Calculated properties

## alpha-cristobalite SiO$_{2}$ (space group #92), +2% uniaxial strain along [110]
non-SCC DFTB (tight binding) results
atomic volume: 13.8 Å^3/atom
lab value: unstrained SiO2 (P41212): volume = 14.36 Å³/atom (301 K, diffraction)

## ordered Sn$_{1.5}$Si$_{0.5}$C (space group #156)
DFT-LDA results
formation energy: 0.49 eV atom⁻¹

## ordered Sn$_{0.5}$Ge$_{0.5}$O$_{2}$ (space group #88)
revPBE results
average electron effective mass: 0.11 m_e

## ordered Ga$_{0.5}$Al$_{0.5}$Sb (space group #115), +2% uniaxial strain along [110]
PET-OMat-S (machine-learned potential) results
frequency of the lowest Γ-point optical mode (negative values denote imaginary frequencies): 57.01 cm⁻¹

## GeS, free-standing 2D crystal
PET-OMat-S (machine-learned potential) results
remark: without LO-TO splitting
highest-frequency Γ mode without LO–TO splitting: 329 cm⁻¹

## ScInGa2O6 (space group R3), +0.75% biaxial strain in the (0001) plane
GGA-PBEsol results
theoretical bandgap: 2.77 eV

## PdSe2 (space group Pa-3), -2.4% uniaxial strain along [001]
rev-vdW-DF2 results
density: 7.303 g cm⁻³
average distance from each atom to its closest neighbor: 2.495 Å
shortest Pd nearest-neighbour distance: 2.561 Å
longest Pd–X distance (X = first-shell neighbor): 2.634 Å
mean ε$_{trans}$: 1.026 %
lab value: unstrained PdSe2 (distorted pyrite-type orthorhombic, Pbca): density = 6.77 g/cm³

## PtMg2 (space group Fm-3m)
GGA-PBE results
density of states N(E) averaged over approximately E$_{F}$ ± 0.2 eV: 0.293 states/eV per atom
Fermi-surface average of v$_{F}$: 9.699 10⁵ m/s
Hill-averaged shear modulus G$_{H}$: 25.76 GPa
Hill-averaged Young's modulus: 68.80 GPa
elastic stiffness coefficient c$_{11}$: 110.5 GPa
elastic stiffness coefficient c$_{12}$: 49.50 GPa

## TaNb$_{2}$C$_{3}$ (space group #139), on the lattice of TaNb2N3
GGA-PBE results
density of states N(E) averaged over approximately E$_{F}$ ± 0.2 eV: 0.294 states/eV per atom

## Sn2Si (space group Imma), +1% uniaxial strain along [010]
GFN1-xTB (tight binding) results
energy difference ΔE with respect to the unstrained lattice: 0.490 meV/atom
axial stress under uniaxial loading (tensile positive): 0.566 GPa

## BiInSTe$_{2}$ (space group #160)
r²SCAN results
density of states N(E) averaged over approximately E$_{F}$ ± 0.2 eV: 0.171 states/eV per atom

## Ba$_{2}$LaNbO$_{6}$ (space group #12)
GGA-PBEsol results
remark: without LO-TO splitting
highest-frequency Γ mode without LO–TO splitting: 753 cm⁻¹

## La2S3 (space group Pnma)
DFT-LDA results
longest La–X distance (X = first-shell neighbor): 3.074 Å

## Ti$_{3}$Co$_{3}$Ge$_{2}$Si (space group #189), +1% biaxial strain in the (0001) plane
GGA-PBE results
remark: doubtful: the average over energy may be far from the value at the Fermi level itself, and can even change the other way
density of states N(E) averaged over approximately E$_{F}$ ± 0.2 eV: 0.872 states/eV per atom

## GeTe, free-standing 2D crystal
HSE06@PBE results
electron affinity: 3.21 eV

## ordered K$_{0.5}$Rb$_{0.5}$H (space group #123)
GGA-PBE results
remark: doubtful
average electron effective mass: 0.43 m_e

## PtS$_{2}$, free-standing 2D crystal, +2% biaxial strain in its plane
HSE results
theoretical min. direct gap: 2.551 eV

## L21 MnCo$_{2}$Ge
GGA-PBEsol results
net magnetization: 1.25 Bohr magnetons per atom
lab value: saturation moment per atom = 1.278 μB (saturation magnetisation)

## AlB3N4 (space group Imm2)
PBE+D3(BJ) results
theoretical bandgap: 2.31 eV

## Sr$_{2}$TiSnO$_{6}$ (space group #123)
rigid-ion Morse (force field) results
elastic stiffness coefficient c$_{44}$: 103.8 GPa

## Ti$_{6}$AlSiC$_{4}$ (space group #187), +2% biaxial strain in the (0001) plane
r²SCAN results
remark: doubtful: the average over energy may be far from the value at the Fermi level itself, and can even change the other way
density of states N(E) averaged over approximately E$_{F}$ ± 0.4 eV: 0.298 states/eV per atom

## RuCoNiSi$_{6}$ (space group #156)
GGA-PBEsol results
formation energy: -0.47 eV atom⁻¹

## Al$_{3}$P$_{2}$As (space group #156)
MS2 results
average electron effective mass: 0.33 m_e

## ordered Ge$_{0.25}$Si$_{0.75}$O$_{2}$ (space group #143), -1.5% biaxial strain in the (0001) plane
GGA-PBE results
average electron effective mass: 0.63 m_e

## Ga$_{6}$PAs$_{5}$ (space group #156), -1.2% biaxial strain in the (10-10) plane
r²SCAN results
average electron effective mass: 0.16 m_e

## La$_{2}$Si$_{2}$O$_{7}$ (space group #227), -2.4% uniaxial strain along [001]
MACE-MPA-0+D3(BJ) (machine-learned potential) results
atomic volume: 11.2 Å^3/atom
lab value: unstrained La2Si2O7 (P-1): volume = 13.17 Å³/atom (diffraction)

## Ga$_{3}$AlAsP$_{2}$Sb (space group #6)
GGA-PBEsol results
density: 4.524 g cm⁻³
average distance from each atom to its closest neighbor: 2.404 Å

## ordered K$_{3}$P$_{0.5}$As$_{0.5}$ (space group #187)
GGA-PBE results
formation energy: -0.28 eV atom⁻¹

## LiMoN$_{2}$ (space group #160)
GGA-PBE results
density of states N(E) averaged over approximately E$_{F}$ ± 0.2 eV: 0.635 states/eV per atom
Fermi-surface average of v$_{F}$: 2.955 10⁵ m/s

## 2H-WSe2 (space group P63/mmc), +3% biaxial strain in the (0001) plane
PET-MAD-S 1.6+D3(BJ) (machine-learned potential) results
energy difference ΔE with respect to the unstrained lattice: 25.19 meV/atom
mean biaxial stress (tension positive): 6.113 GPa

## WMoS$_{2}$Se$_{2}$ (space group #156), +1.5% biaxial strain in the (0001) plane
optB88-vdW results
theoretical min. direct gap: 1.299 eV
lab value: WMoS2Se2 (alloy, P63/mmc): optical gap = 1.74 eV (nanostructure, UV-Vis absorbance)

## Cu$_{2}$In$_{2}$SeS$_{3}$ (space group #5)
PBE0 results
theoretical bandgap: 1.75 eV
lab value: CuInS1.5Se0.5 (alloy, I-42d): band gap = 1.3 eV (film, spray pyrolysis)